Crystal & Symmetry & Case & Functional & Result & experiment \\
\hline
CdZnSSe & P3m1 & P substituting for S, 1 in 9 & DFT-PBEsol & lattice constant a 4.038 Å; lattice constant c 6.681 Å; mean distance from the doped site to its 4 nearest neighbours 2.423 Å; change in volume per atom 0.003 % & - \\
eitelite Na$_2$MgC$_2$O$_6$ & - & - & SevenNet-0 (machine-learned potential) & volume 10.9 Å³/atom & volume 10.52 Å³/atom (diffraction) \\